Simulation summary

With rev-vdW-DF2, we obtain for InBN2 (P-6m2) a formation enthalpy of 1.0 eV/atom.
As measured, unstrained RbBr (rock salt, Fm-3m) has a band gap of 7.2 eV (mostly low-temperature values). Calculations on RbBr (#225) (on the lattice of RbI) with GGA-PBE yield a theoretical direct band gap of 3.773 eV.
With GGA-PBE, we obtain for hcp Mg (#194) (at 2 GPa) (remark: doubtful) a Fermi-surface average of v$_{F}$ of 9.128 10⁵ m/s.
Calculations on CuGaSi (#129) (-3% biaxial strain in the (001) plane) with GGA-PBE yield a theoretical energy gap of 0.0 eV.
Calculations on FeB (#62) (+2.4% uniaxial strain along [010], other dimensions held) with GGA-PBEsol yield a mean NN distance of 1.967 Å, a distance from boron to the closest atom in its first coordination shell of 1.820 Å and a maximum first-shell B–neighbour separation r$_{max}$ of 1.820 Å.
With r²SCAN, we obtain for Hf$_{2}$ZrNiSi$_{4}$ (#6) (-1% uniaxial strain along [010]) a DOS within ~0.2 eV of E$_{F}$ of 0.499 states/eV per atom, a strain energy of 0.772 meV atom⁻¹ and a uniaxial stress (tension positive) of -1.263 GPa.
Calculations on Li$_{2}$Mn$_{3}$SbO$_{8}$ (#159) with PBE+U yield a magnetic moment of 0.9 μB/atom.
With HSE06@PBE, we obtain for a two-dimensional crystal of GaS an E$_{vac}$ − E$_{CBM}$ of 3.5 eV.
In the lab, SiO2 (P3221) shows a volume of 12.55 Å³/atom (diffraction). With CHGNet 0.3.0+D3(BJ) (machine-learned potential), we obtain for SiO$_{2}$ (#15) a volume of 14 Å3/atom.
With GGA-PBEsol, we obtain for Sn$_{2}$PbSi$_{5}$ (#35) (on the lattice of Sn2GeSi5) a mean NN distance of 2.420 Å and an average distance from the Pb site to its 4 nearest neighbors of 2.632 Å.
Calculations on TlNa$_{2}$ (#191) with PW91 yield a theoretical energy gap of 0.0 eV.
With MACE-MPA-0 (machine-learned potential), we obtain for Ga4PN3 (P-43m) a bulk modulus of 94 GPa.
In experiments on ZrO2 (tetragonal, P42/nmc), the refractive index is 2.05 (film, visible region, approximate). In experiments on unstrained ZrO2 (tetragonal, P42/nmc), the electronic permittivity is 4.9 (average over directions). Calculations on ZrO$_{2}$ (#137) (+3% uniaxial strain along [110]) with GGA-PBEsol yield a lowest ω$_{opt}$(Γ) (< 0 if imaginary) of 77.23 1/cm, a ⟨ε$_{∞}$⟩ of 5.618 and an orientationally averaged refractive index in the long-wavelength limit of 2.370.
With LDA, we obtain for GaCu$_{2}$InO$_{4}$ (#12) an average electron effective mass of 0.45 m0.
With MACE-MPA-0 (machine-learned potential), we obtain for PdCuIn$_{4}$ (#97) a formation enthalpy of -0.2 eV/atom.
Calculations on In$_{2}$AlAsSb$_{2}$ (#156) (at 6 GPa) with GGA-PBE yield a volume of 29 Å3/atom.
Calculations on La$_{2}$PtZn (#123) with SCAN (remark: doubtful: it includes the strain energy of another functional's geometry) yield a formation enthalpy of -0.8 eV/atom.
Calculations on Fe$_{2}$CoPd (#123) (-2.4% biaxial strain in the (001) plane) with EAM (force field) yield a volume of 12 Å3/atom.
With vdW-DF2, we obtain for AlB3N4 (Pmm2) an average electron effective mass of 1.34 m0.
With GGA-PBEsol, we obtain for TiZr$_{2}$N$_{3}$ (#164) a volume of 11 Å3/atom.
Calculations on SrCaRe$_{2}$Bi$_{4}$ (#99) with rSCAN (remark: doubtful: it includes the strain energy of another functional's geometry) yield a formation enthalpy of 0.0 eV/atom.
With r²SCAN, we obtain for Mn$_{4}$Co$_{4}$CN (#123) a magnetic moment of 1.9 μB/atom.
With GGA-PBE, we obtain for VFe$_{2}$Sn (#139) (+1.5% biaxial strain in the (100) plane) a magnetic moment of 0.0 μB/atom.
When Li2PtF6 (P42/mnm) is measured, the refractive index is 1.61 (single crystal, middle principal value). Calculations on Li$_{2}$PtF$_{6}$ (#136) with GGA-PBEsol yield a lowest ω$_{opt}$(Γ) (< 0 if imaginary) of 47.71 1/cm, a ⟨ε$_{∞}$⟩ of 2.705, an orientationally averaged refractive index in the long-wavelength limit of 1.645 and a refractive index difference n$_{e}$ − n$_{o}$ of 0.069.